Nb2AsP [Imm2], (010) surface, 15.3 Å film by GGA-PBEsol -> work function Φ 4.58 eV
hexagonal TaSe2 [#194], sheet, N = 5 layers by r2SCAN meta-GGA -> work function Φ 5.55 eV; vs lab value: TaSe2 (P63/mmc): work function 5.5 eV (film, 4 layers, in-situ ultraviolet photoemission)